## ordered Mg0.5Hg0.5SiAs2 [Aem2, no. 39]
HSE results
remark: doubtful: it includes the strain energy of another functional's geometry
energy relative to the I-4 order: 44.26 meV/atom

## zinc metasilicate (ZnSiO3) [Ibam, no. 72], +1% uniaxial deformation along [001]
r²SCAN results
longest distance from Si to its first shell of neighbours: 1.630 Å
mean transverse strain: -0.508 %

## Ir2Ni4Al2C [P4/mmm, no. 123], keeping the Ir2Ni4In2C lattice
SCAN+rVV10 results
density of states within about 0.2 eV of the Fermi level: 0.358 states/eV per atom

## Rb2TiClBr5 [I4mm]
GGA-PBEsol results
remark: doubtful
mean electron effective mass: 1.64 m_e

## Ru3Co4Ni [Pm, no. 6]
MACE-MPA-0 (machine-learned potential) results
volume: 12.2 Å³/atom

## C20H14P2O2 [P-1, no. 2]
r2SCAN+D3(BJ) results
remark: doubtful: the cell isn't fully relaxed
formation energy: -0.09 eV/atom

## NbSn2Se6 [C2/m]
r2SCAN+D3(BJ) results
density: 5.851 g/cm³
mean distance to the nearest neighbour: 2.639 Å
lattice constant a: 13.92 Å
lattice constant b: 3.700 Å
lattice constant c: 9.111 Å
β of the conventional cell: 103.4 °

## BaSr2FeO5 [Immm, no. 71], antiferromagnetic order between adjacent (001) planes
GGA-PBEsol results
remark: doubtful
net magnetic moment: 0.00 μB/atom

## Ca3Mn2N4 [C2/m, no. 12], antiferromagnetic order between adjacent (010) planes
GGA-PBEsol results
net magnetic moment: 0.00 μB/atom

## AgVS2 [P6_3/mmc, no. 194]
MACE-MPA-0 (machine-learned potential) results
elastic constant C44: 24.12 GPa
Poisson's ratio (Hill average): 0.265
longitudinal speed of sound in a polycrystal: 4.355 km/s
transverse speed of sound in a polycrystal: 2.463 km/s
elastic Debye temperature: 314.4 K

## Sr2Ti2Sb2OF2 [I4/mmm, no. 139]
r2SCAN+rVV10 results
formation energy: -2.50 eV/atom

## GdScSi [I4/mmm, no. 139]
GGA-PBEsol results
lattice constant a: 4.167 Å
lattice constant c: 15.45 Å
density: 5.701 g/cm³
mean distance to the nearest neighbour: 2.910 Å
shortest distance from Gd to its first shell of neighbours: 3.037 Å
longest distance from Gd to its first shell of neighbours: 3.056 Å
lab value: a = 4.234, c = 15.443 Å (powder X-ray diffraction)

## V2CrMn [Fm-3m, no. 225]
HSE results
calculated band gap: 0.00 eV

## HfIrIn5 [P4/mmm, no. 123]
HISS results
elastic constant C33: 157.5 GPa
elastic constant C44: 32.41 GPa
Poisson's ratio (Hill average): 0.338
longitudinal speed of sound in a polycrystal: 3.855 km/s
transverse speed of sound in a polycrystal: 1.909 km/s
elastic Debye temperature: 229.8 K

## Nb3Mn5Co3Ga [P3m1, no. 156]
r²SCAN results
formation energy: 0.06 eV/atom

## Sn3Ge3SeS3Te2 [P1], P1 order with 38% unlike pairs
GGA-PBEsol results
remark: doubtful: the cells may differ in a second way, such as a distortion that only some of them made, so their differences needn't come from the stated change
energy relative to the Cm order: -1.410 meV/atom

## ScSnN2 [P4/mmm, no. 123]
GGA-PBEsol results
remark: without LO-TO splitting
highest zone-center phonon frequency: 395 cm-1

## NiPdIn2 [Pmm2, no. 25], -1% equibiaxial strain in (001)
HSE results
calculated band gap: 0.00 eV

## Mg3Cd2ZnTe6 [P-4m2], +1.5% uniaxial strain along [001]
GLLB-SC results
calculated band gap: 2.55 eV

## ordered CdSnP0.5Sb1.5 [C2, no. 5], +2.4% equibiaxial strain in (001)
r²SCAN results
volume: 33.2 Å³/atom

## ordered Hg0.5Cd0.5S0.5Se0.5 [P3m1, no. 156]
Stillinger-Weber (force field) results
elastic constant C44: 24.96 GPa
Poisson's ratio (Hill average): 0.299
longitudinal speed of sound in a polycrystal: 3.808 km/s
transverse speed of sound in a polycrystal: 2.038 km/s
elastic Debye temperature: 227.8 K

## SrPd2Pb2 [P4/nmm, no. 129]
SCAN+rVV10 results
density of states within about 0.2 eV of the Fermi level: 0.511 states/eV per atom

## rock-salt GaAs [Fm-3m]
HSE results
remark: doubtful: it includes the strain energy of another functional's geometry
formation energy: -0.03 eV/atom
lab value: GaAs (zincblende, F-43m): formation enthalpy -74 kJ/mol, or -0.383 eV/atom

## Au6Sn2Bi3Sb [Amm2, no. 38], +0.8% uniaxial deformation along [001]
r²SCAN results
density of states within about 0.4 eV of the Fermi level: 0.408 states/eV per atom
energy relative to the unstrained cell: 0.449 meV/atom
uniaxial stress, positive in tension: 0.845 GPa

## Na2PbSiSe4 [I-42m, no. 121]
DD-r2SCANH results
calculated smallest direct gap: 2.538 eV
median energy of the optical transitions: 5.824 eV

## Ag2UO4 [I4/mmm, no. 139]
GGA-PBEsol results
mean electron effective mass: 0.40 m_e

## carbon bisulfide (CS2) [Cmce, no. 64], under 2 GPa
HSE06+D3 results
calculated smallest direct gap: 3.616 eV
enthalpy relative to the P42/mnm structure: -18.89 meV/atom

## CsScS2 [P6_3/mmc, no. 194]
HSE results
volume: 25.8 Å³/atom

## GeBi2Te4 [R-3m, no. 166], +1% equibiaxial strain in (10-10)
rVV10 results
volume: 34.4 Å³/atom
lab value: unstrained GeBi2Te4 (R-3m): volume 29.61 Å³/atom (diffraction)

## Au3Ag7 [C2/m, no. 12]
HSE results
density of states within about 0.2 eV of the Fermi level: 0.227 states/eV per atom

## TaCo3B2 [P6/mmm, no. 191]
GGA-PBEsol results
volume: 9.6 Å³/atom

## manganese gallium sulfide (MnGa2S4) [P-3m1, no. 164]
DFT-LDA results
remark: not the ground state
net magnetic moment: 0.69 μB/atom